How well do first-principles methods describe C14H14B2N2NiO8S4 (P-1)?

Volume. Measurements give 11.35 Å³/atom (298 K, diffraction). Calculations give 10.62 Å³/atom with r²SCAN+rVV10.